vdW-DF2 gives Se in P3121 (-2% biaxial strain in the (0001) plane) an average volume per atom of 30 A^3/atom. Experiment gives unstrained Se (P3121) a volume of 26.10 Å³/atom (diffraction).
SevenNet-0 (machine-learned potential) gives Ta₅Hf₂C₇ in I4/mmm, No. 139 ([110] axis strained uniaxially by +3%) an average volume per atom of 12 A^3/atom.